Calculated properties

1. SnK2F6 in P-31m: rSCAN theoretical E_g 6.38 eV
2. Na5RbAs2 in Immm, +1% equibiaxial strain in (010), other strain components zero: PBE0 theoretical E_g 0.89 eV
3. Mg4SeSTe2 in Ama2: hybrid DFT (HSE06) theoretical E_g 2.67 eV
4. Ir4FeCr4 in Imm2: DFT (LDA) theoretical E_g 0.00 eV
5. Zn4SSe3 in Amm2: AM05 theoretical E_g 1.55 eV
6. CdGePSb in C2: DFT (LDA) theoretical E_g 0.00 eV
7. CdHfF6 in R-3: hybrid DFT (HSE06) theoretical E_g 8.06 eV
8. CaPdAu in Imma, on the lattice of CaPdCu: HISS theoretical E_g 0.00 eV
9. Rh5PdTi2 in I4/mmm: hybrid DFT (HSE06) theoretical E_g 0.00 eV
10. Sn2SrBa3O8 in Amm2: TASK theoretical E_g 4.35 eV
11. NiGeSe2 in P4/nmm: rev-vdW-DF2 theoretical E_g 0.00 eV
12. Fe2Rh8Zn2SnPb3 in I4/mmm, -0.8% uniaxial strain along [001]: HSE12s theoretical E_g 0.00 eV
13. B2 TiPt in Pm-3m: hybrid DFT (HSE06) theoretical E_g 0.00 eV
14. ZnAg2F4 in I4/mmm: evGW0@r2SCAN theoretical E_g 4.16 eV
15. Co6MnTi in P4/mmm, +1.5% equibiaxial strain in (001), other strain components zero: DFT-PBEsol (remark: doubtful) theoretical E_g 0.00 eV
16. W3TaS8 in P-6m2, lattice fixed to that of TaW3Se8: r2SCAN+rVV10 theoretical E_g 0.00 eV
17. W3MoS8 in Imm2, -1% axial strain in the [100] direction: GFN1-xTB (tight binding) theoretical E_g 1.69 eV; vs measured: Mo0.25W0.75S2 (alloy, P63/mmc): band gap 2.27 eV (1 layer, 300 K, scanning tunnelling spectroscopy)
18. RhCu2Cl6 in R-3: HSE06+D3(BJ) theoretical E_g 0.00 eV
19. TiPbTeO6 in P-6c2: hybrid DFT (HSE06) theoretical E_g 2.88 eV
20. Pb7Nb10 in P-31m: hybrid DFT (HSE06) theoretical E_g 0.00 eV
21. OsMnSe2 in P-4m2: rev-vdW-DF2 theoretical E_g 0.00 eV
22. InYb3C in Pm-3m: BEEF-vdW (remark: 4f levels left out) theoretical E_g 0.00 eV
23. CdAg2SiSe2Te2 in Fmm2, +2% biaxial strain parallel to (001): DFT-PBEsol (remark: doubtful: the gap is so narrow that the bands may be crossed or inverted) theoretical E_g 0.05 eV
24. Cd2GeO4 in I4/mmm, lattice fixed to that of Pb2GeO4: WC theoretical E_g 0.00 eV; vs measured: unstrained Cd2GeO4 (amorphous): optical gap 3.4 eV
25. SnPbCu2La2 in P-6m2, -0.8% biaxial strain parallel to (0001): DFT-PBEsol theoretical E_g 0.00 eV
26. NiCu5Co4 in P2/m, +0.8% axial strain in the [100] direction: DFT (r2SCAN) theoretical E_g 0.00 eV
27. AlGaSSe2 in Cc: DFT (r2SCAN) theoretical E_g 2.26 eV
28. PbHfSr2Se6 in P4mm: hybrid DFT (HSE06) theoretical E_g 0.00 eV
29. Ga3PBi2 in P4/mmm, lattice fixed to that of In3PBi2: DFT-PBEsol theoretical E_g 0.00 eV
30. Au2SrBa3O in C2/m: DFT (r2SCAN) theoretical E_g 0.00 eV
31. SnPt3S8 in C2/m, +2.4% biaxial strain in the (100) plane: hybrid DFT (HSE06) theoretical E_g 1.14 eV
32. EuRbSe2 in R-3m: DFT (r2SCAN) theoretical E_g 0.00 eV